Ga3Rh(NO2)4(NO3)16 in P1 was studied in r2SCAN+rVV10, where its crystal density equals 2.53 g/cm3, its decomposition energy (negative if stable) equals 4 meV/atom and its cohesive energy equals 3.81 eV per atom.
kesterite-type CZTSe was studied in r2SCAN+rVV10, where its compression modulus equals 68 GPa.
The (310) surface of BiNiO4 in I41md was studied in r2SCAN+U+rVV10 (remark: may be polar), where its specific surface energy equals 0.97 J/m2.
Within r²SCAN, La5Pb3C in P6_3/mcm is found to have a ΔEf of -0.70 eV per atom.
Within r²SCAN, monoclinic bismuth oxide (non-spin-polarized) is found to have a ΔEf of -1.28 eV per atom. Measurements on Bi2O3 (P21/c) find a formation enthalpy of -573.9 kJ/mol.
Within r²SCAN, SmHf2N3 in P-3m1 is found to have a ΔEf of -1.89 eV per atom.
vacancy-ordered double perovskite rubidium hexabromostannate in Fm-3m was studied in r2SCAN+rVV10, where its shear modulus equals 9 GPa and its E equals 23 GPa.
Within HSE, La2CuTe4 in P2_1 is found to have a theoretical VBM–CBM gap of 0.00 eV.
Within HSEsol, thortveitite-type scandium pyrogermanate is found to have a theoretical smallest direct gap of 6.46 eV, a crystal density of 4.30 g/cm3 and a decomposition energy (negative if stable) of 17 meV/atom.
The (001) facet of Co3Ge2Si in P1 was studied in r²SCAN (remark: on the second side of (001), O next to Co and Ge, H to Co), where its r2SCAN dissociative adsorption energy of H2O (adjacent fragments) equals -0.18 eV.
Within r2SCAN, averaged at 300 K, over all directions, Ba3Y2O6 in I4/mmm is found to have an average hole effective mass of 1.71 m₀.
Within r2SCAN+rVV10, chalcopyrite lithium indium telluride in I-42d is found to have a crystal density of 4.77 g/cm3, a decomposition energy (negative if stable) of -33 meV/atom and a cohesive energy of 3.05 eV per atom. In the lab, it shows a density of 4.87 g/cm³ (tetragonal).
The (110) facet of SmNb2N4 in Cmcm was studied in r²SCAN, where its specific surface energy equals 1.38 J/m2.
HfVGa in Imma was studied in r2SCAN+rVV10, where its cell volume per atom equals 16.7 Å³/atom.
La2ScSi2 in P4/mbm was studied in r²SCAN, where its crystal density equals 4.93 g/cm3, its decomposition energy (negative if stable) equals 16 meV/atom, its cohesive energy equals 4.99 eV per atom and its density of states at the Fermi energy equals 0.75 per eV per atom.
ZrOTe in P4/nmm was studied in r²SCAN, where its cell volume per atom equals 20.7 Å³/atom.
The (107) facet of Ag2CdIn2S5 in I-42d was studied in r²SCAN (remark: may be polar), where its specific surface energy equals 0.53 J/m2.
Within HSE, Gd3N2S in P-3m1 is found to have a theoretical VBM–CBM gap of 0.00 eV.
Within RPBE, the (112) facet of SrGa4 in I4/mmm (remark: on (112), next to Ga and Sr) is found to have an E_ads(dissociated NH3, adjacent fragments, RPBE) of 0.21 eV.
The Cl_i defect in orthorhombic calcium metagermanate perovskite was studied in r2SCAN, against HSE06's band edges, where its donor depth below Ec equals 0.81 eV and its depth of the deepest CTL from the closest band edge equals 1.19 eV.
Within r²SCAN, the (0001) facet of Sc2Fe3Al in P6_3/mmc is found to have a r2SCAN-calculated energy of nondissociative adsorption of H2O of -1.02 eV.
Mg2IrGe in P6_3/mmc was studied in r²SCAN, where its shear modulus equals 65 GPa and its E equals 163 GPa.
Within r²SCAN, C54 TiGe2 in Fddd is found to have a cell volume per atom of 15.8 Å³/atom. Experimentally, TiGe2 (Fddd) has a volume of 15.97 Å³/atom (diffraction).
Within r²SCAN, the (211) facet of CsK3Li12Si4O16 in I4/m is found to have a specific surface energy of 0.70 J/m2.
Within r²SCAN, α-Hf2O(PO4)2 in C2/m is found to have a ΔEf of -3.12 eV per atom.
Within r2SCAN+U, double perovskite Sr2CoTeO6 is found to have a shear modulus of 57 GPa and an E of 151 GPa.
In7Sb24BS48 in Cm was studied in HSE06+D3, where its magnetic moment per atom equals 0.00 μ_B/atom.
The (101) facet of Fe3Pd2 in I4/mmm was studied in r²SCAN, where its work function φ equals 4.26 eV.
Er8Mn3Mo5O28 in C2 was studied in r2SCAN+U, where its ΔEf equals -3.00 eV per atom.
TaZnAl in Amm2 was studied in r²SCAN, where its compression modulus equals 168 GPa.
Ag3AuGa in Pnma (compare: mixture) was studied in GGA-PBEsol, where its volume V from the PBE functional revised for solids (PBEsol) equals 16.55 Å³/atom and its PBEsol formation enthalpy ΔHf at 0 K equals -0.072 eV per atom.
alpha-magnesium sesquicarbide was studied in G0W0 with the Bethe-Salpeter equation (from r2SCAN), where its lowest G₀W₀-BSE excitation energy at Q = 0 equals 3.56 eV and its theoretical Eb of the optical-gap exciton equals 0.64 eV.